Simulation summary

Q: What does WC give for hexagonal PtCu6Al (P-6m2) (remark: doubtful)?
A: The density of states N(E) averaged over approximately EF ± 0.2 eV is 0.337 states/eV per atom.

Task: estimate the HSEsol result for hexagonal SrCuPb (P63/mmc) (remark: doubtful: it relaxed to a cell whose proportions differ from the given one's by over 8%).
Answer: compression modulus 44 GPa

Q: What does PBEsol+DMFT give for trigonal Zr3Pd4In2 (P-3m1) (pressure: 9 GPa)?
A: The largest paramagnetic-state d-shell local moment at long times is 0.015 Bohr magnetons, the instantaneous d-shell moment (maximum over sites) is 0.807 Bohr magnetons and the quasi-particle mass in units of the bare band mass is 1.005.

Task: estimate the PET-OMAD-S (machine-learned potential) result for orthorhombic ordered PbS0.25Se0.5Te0.25 (F222) (remark: without LO-TO splitting).
Answer: highest Γ-point phonon frequency 155 cm-1

Task: estimate the DFT (PBEsol) result for Ca2Pt (Fm-3m).
Answer: mean atomic volume 27.1 A^3/atom

Q: What does HSE06+D3 give for triclinic C3H7NO2 (P-1)?
A: The calculated band gap Eg is 7.40 eV.

Task: estimate the DFT (PBEsol) result for tetragonal Na2MnSnS4 (I-4).
Answer: largest single-site spin moment (m_max) 4.095 Bohr magnetons and median energy of optical excitations 5.006 eV

Q: What does WC give for Ba2PdNiSb2 (P-6m2) (+2.4% biaxial strain in the (0001) plane)?
A: The magnetic moment is 0.09 μB per atom.

Task: estimate the hybrid DFT (HSE06) result for tetragonal Nb4Mn (I4/m).
Answer: density of states N(E) averaged over approximately EF ± 0.2 eV 0.744 states/eV per atom, arithmetic mean of the Voigt and Reuss shear moduli 40.94 GPa, Young's modulus E in the Hill approximation 114.7 GPa, elastic tensor component C11 234.5 GPa, elastic tensor component C12 179.1 GPa and elastic tensor component C13 156.0 GPa

Q: What does SevenNet-l3i5 (machine-learned potential) give for trigonal Nb2Co4Al3 (P-3m1)?
A: The lowest ω_opt(Γ) (< 0 if imaginary) is 63.18 cm-1.

Q: What does DFT (r2SCAN) give for Ba3V2O8 (R-3m)?
A: The calculated lowest direct band-gap energy E_dir is 4.309 eV.
In the lab, it shows a band gap of 3.8 eV (powder, diffuse reflectance).

Q: What does hybrid DFT (HSE06) give for tetragonal Ba4PBiSe (I4mm)?
A: The calculated lowest direct band-gap energy E_dir is 0.810 eV and the mh* (harmonic average over directions) is 0.626 m0.

Q: What does r2SCAN+rVV10 give for hexagonal silicon monoselenide (P63mc)?
A: The relative energy E_rel (reference: Cmc21 structure) is 653.0 meV atom⁻¹.

Task: estimate the DFT (PBEsol) result for y-yttrium disilicate.
Answer: heat of formation -3.33 eV atom⁻¹

Q: What does PET-MAD-S 1.6 (machine-learned potential) give for In3AlB8 (P6/mmm)?
A: The elastic tensor component C44 is 42.31 GPa, the Poisson's ratio (Voigt–Reuss–Hill average) is 0.247, the longitudinal wave speed cL in a polycrystal is 6.900 km s⁻¹, the polycrystalline transverse sound velocity is 3.998 km s⁻¹ and the Debye temperature from elastic wave velocities is 594.8 K.

Q: What does DFT (PBEsol) give for MnSn2 (P4/mmm) (remark: not the ground state)?
A: The mean atomic volume is 21.6 A^3/atom.
In the lab, MnSn2 (I4/mcm) shows a volume of 20.13 Å³/atom (diffraction).

Task: estimate the DFT (PBEsol) result for tetragonal PbB2S4 (I422) (remark: doubtful).
Answer: mh* (harmonic average over directions) 0.583 m0

Task: estimate the r2SCAN+rVV10 result for β-manganese pyrovanadate (C2/m).
Answer: largest single-site spin moment (m_max) 4.131 Bohr magnetons
Experimentally, Mn2V2O7 (alpha, triclinic, P-1) has an ordered moment of 5.19 μB (single crystal, for Mn, 4 K, single-crystal neutron diffraction refinement).

Q: What does r2SCAN+rVV10 give for rhombohedral FeTeBr (R3m) (remark: not the ground state; doubtful: it relaxed to a cell whose proportions differ from the given one's by over 8%)?
A: The heat of formation is -0.37 eV atom⁻¹.

Task: estimate the PET-OMat-S+D3(BJ) (machine-learned potential) result for monoclinic PbGe3O8 (C2/m) (uniaxially strained by +0.8% along [010]).
Answer: mean atomic volume 10.7 A^3/atom

Task: estimate the MACE-MPA-0 (machine-learned potential) result for hexagonal ScMnSnN (P-6m2).
Answer: mean atomic volume 16.2 A^3/atom

Task: estimate the DFT (r2SCAN) result for monoclinic Pb2LaBiO6 (C2/m) (in the Ba2LaBiO6 lattice).
Answer: compression modulus 67 GPa

Q: What does DFT (PBEsol) give for tetragonal VCo3 (I4/mmm)?
A: The magnetic moment is 0.47 μB per atom.

Q: What does HSE06+D3 give for triclinic C6H5BrN2 (P-1) (pressure: 1 GPa)?
A: The calculated band gap Eg is 3.09 eV.